At the PET-OMat-S (machine-learned potential) level, BiAuSr in P-6m2 shows a formation energy of -0.7 eV/atom.
According to vdW-DF3-opt1, SnGa2Mg4Ba in P4/mmm has a formation energy of -0.3 eV/atom.
According to WC, Nb3TaB2C2 in Cm (remark: doubtful: it includes the strain energy of another functional's geometry) has a formation energy of -0.4 eV/atom.
At the DFT (LDA) level, B3AlP3As in Pmm2 shows a formation energy of -0.3 eV/atom.
According to hybrid DFT (HSE06), BeRb2O2 in I4/mmm has a formation energy of -1.8 eV/atom.
According to DFT (r2SCAN), PtPdCa2Ge6 in Amm2 has a formation energy of -0.5 eV/atom.
According to MS2, PdBaGe2 in R-3m has a formation energy of -0.7 eV/atom.
At the DFT (PBEsol) level, Nb2HfZrN4 in P3m1 shows a formation energy of -1.6 eV/atom.
According to r²SCAN+D3(BJ)-ATM, Sr8N4Se in F-43m has a formation energy of -0.9 eV/atom.
According to BLYP, orthorhombic Ag2SO4 in Fddd (remark: doubtful: it includes the strain energy of another functional's geometry) has a formation energy of -0.8 eV/atom. Experiment gives Ag2SO4 (Fddd) a formation enthalpy of -1.06 eV/atom (298.15 K, evaluated thermochemical table).
According to DFT (r2SCAN), VTaSi in Imma has a formation energy of -0.5 eV/atom.
At the SevenNet-l3i5 (machine-learned potential) level, MoSiC2 in P6_3mc shows a formation energy of 0.2 eV/atom.
At the SevenNet-l3i5 (machine-learned potential) level, Sc2Sr3O6 in I4/mmm shows a formation energy of -3.1 eV/atom.
At the DFT (r2SCAN) level, Ba2CrTaSO5 in I4mm (remark: not the ground state) shows a formation energy of -2.7 eV/atom.
According to AM05, Zn2Ag2Sr3P4 in P-3m1 has a formation energy of -0.7 eV/atom.
According to SG4, Nb3Zr3N4 in R32 has a formation energy of -1.4 eV/atom.
According to DFT (r2SCAN), ZnMoSc2 in P4/mmm has a formation energy of 0.0 eV/atom.
According to rMS-RPBEl, Zr4N3 in Cmmm has a formation energy of -1.5 eV/atom.
According to DFT (r2SCAN), SnPd2Cu in Fm-3m has a formation energy of -0.4 eV/atom.
According to DFT (PBEsol), LaAgIn5 in P4/mmm has a formation energy of -0.3 eV/atom.
According to DFT (LDA), SiO2 in I-42d has a formation energy of -3.1 eV/atom. As measured, SiO2 (alpha, P3121) has a formation enthalpy of -910.94 kJ/mol (298 K).
According to hybrid DFT (HSE06), InLaSb2Te6 in Imm2 has a formation energy of -0.4 eV/atom.
At the DFT (LDA) level, CuTl3As2Se2 in P-4m2 (remark: doubtful: it includes the strain energy of another functional's geometry) shows a formation energy of 0.0 eV/atom.
At the hybrid DFT (HSE06) level, Na4OBrI in I4mm shows a formation energy of -1.5 eV/atom.
At the BLYP level, Al3Ga2CuY3 in P-62m shows a formation energy of -0.6 eV/atom.
According to rev-vdW-DF2, GaInHfY in F-43m (remark: doubtful: it includes the strain energy of another functional's geometry) has a formation energy of -0.3 eV/atom.
At the SG4 level, MgAgCu2 in I4/mmm shows a formation energy of 0.0 eV/atom.
At the rev-vdW-DF2 level, CdAu2Ti in Fm-3m (remark: doubtful: it includes the strain energy of another functional's geometry) shows a formation energy of -0.3 eV/atom.
According to GAM, In5Sb3Se3 in Pmm2 has a formation energy of -0.2 eV/atom.
According to optPBE-vdW, SnCuSc in P6_3mc has a formation energy of -0.5 eV/atom.
At the hybrid DFT (HSE06) level, Al3Ru4Ge in Im-3m (remark: doubtful: it includes the strain energy of another functional's geometry) shows a formation energy of -0.8 eV/atom.
At the r²SCAN+D3(BJ) level, Rb2Sb2STeSe2 in P1 (remark: doubtful: it includes the strain energy of another functional's geometry) shows a formation energy of -0.8 eV/atom.